Calculated properties

Cd$_3$PtBa (No. 107) by BLYP -> atomic volume 27.6 Å^3/atom
FeB2 (R-3m) by DFT (PBEsol) -> atomic volume 7.4 Å^3/atom [measured: FeB2 (P6/mmm): volume 8.12 Å³/atom (diffraction)]
Ni$_4$Mg$_2$AsP$_3$ (No. 38) by DFT (PBEsol) -> atomic volume 13.6 Å^3/atom
sphalerite ZnSe by DFT (r2SCAN) -> atomic volume 22.7 Å^3/atom [measured: volume 22.55 Å³/atom (diffraction)]
BiIn$_4$Sb$_3$ (No. 107), at 2 GPa by MACE-MPA-0 (machine-learned potential) -> atomic volume 29.0 Å^3/atom
Ag$_4$HfMg (No. 65), at 3 GPa by SevenNet-l3i5 (machine-learned potential) -> atomic volume 18.1 Å^3/atom
K$_2$TeBr$_4$I$_2$ (No. 139) by DFT (r2SCAN) -> atomic volume 38.0 Å^3/atom
Sn$_2$Co (No. 140), +3% uniaxial strain along [110] by DFT (PBEsol) -> atomic volume 18.0 Å^3/atom [measured: unstrained Sn2Co (I4/mcm): volume 18.42 Å³/atom (diffraction)]
Sc4In2AlN7 (R3m) by r2SCAN+D3(BJ)-ATM -> atomic volume 11.2 Å^3/atom
NbInS$_4$ (No. 13) by DFT-LDA -> atomic volume 20.4 Å^3/atom
PdNiCo (No. 44) by hybrid DFT (HSE06) -> atomic volume 13.2 Å^3/atom
Cd4Cu4S7Se (P3m1) by DFT (r2SCAN) -> atomic volume 21.3 Å^3/atom
B11 AgTi, +2.4% uniaxial strain along [110] by hybrid DFT (HSE06) -> atomic volume 17.4 Å^3/atom [measured: unstrained AgTi (P4/mmm): volume 17.17 Å³/atom (diffraction)]
SnCu$_3$ (No. 194), +1% biaxial strain in the (0001) plane by PET-OMAD-S (machine-learned potential) -> atomic volume 14.0 Å^3/atom [measured: unstrained SnCu3 (Cmcm): volume 14.29 Å³/atom (293 K, diffraction)]
ZnSrCs$_2$I$_2$Br$_4$ (No. 139) by MACE-MPA-0 (machine-learned potential) -> atomic volume 40.3 Å^3/atom
Ra$_2$Rb$_2$O$_3$ (No. 12) by hybrid DFT (HSE06) -> atomic volume 27.3 Å^3/atom
SiP (No. 166) by rev-vdW-DF2 -> atomic volume 20.3 Å^3/atom [measured: SiP (Cmc21): volume 20.64 Å³/atom (293 K, diffraction)]
PdCs$_2$H$_4$ (No. 136), +1.2% uniaxial strain along [001] by DFT-LDA -> atomic volume 21.9 Å^3/atom
AlS (No. 194), at 1.5 GPa by DFT-LDA -> atomic volume 19.8 Å^3/atom
RhCo$_2$Fe (No. 119), at 4 GPa by r2SCAN+rVV10 -> atomic volume 11.8 Å^3/atom
CuLaO$_3$ (No. 167), -2.4% uniaxial strain along [0001] by mBEEF -> atomic volume 11.5 Å^3/atom [measured: unstrained CuLaO3 (R-3c): volume 11.54 Å³/atom (diffraction)]
Sc$_2$S$_3$ (No. 15) by DFT (PBEsol) -> atomic volume 20.5 Å^3/atom
RbAsS₂ (Cc), +2% biaxial strain in the (010) plane by DFT (r2SCAN) -> atomic volume 33.2 Å^3/atom
hcp Ir (P63/mmc) by DFT (PBEsol) -> atomic volume 14.1 Å^3/atom [measured: Ir (Fm-3m): volume 14.15 Å³/atom (diffraction)]
Cu$_4$AgTi (No. 216) by DFT (r2SCAN) -> atomic volume 13.2 Å^3/atom
HfZr$_3$CN$_3$ (No. 99) by MS1 -> atomic volume 12.2 Å^3/atom
CrSrGe (No. 129) by SevenNet-0 (machine-learned potential) (remark: not the ground state) -> atomic volume 26.0 Å^3/atom
In2Ga2Se3Te (R3m) by r2SCAN+rVV10+SOC -> atomic volume 28.4 Å^3/atom
B$_2$ClBr$_5$ (No. 6) by rVV10 -> atomic volume 28.8 Å^3/atom
W3MoS8 (Pmm2) by r2SCAN+D3(BJ) -> atomic volume 18.0 Å^3/atom
TaP (No. 109), -2.4% uniaxial strain along [110] by PET-MAD-S 1.6+D3(BJ) (machine-learned potential) -> atomic volume 15.2 Å^3/atom
GaRu$_2$Sc$_3$ (No. 123) by optPBE-vdW -> atomic volume 17.5 Å^3/atom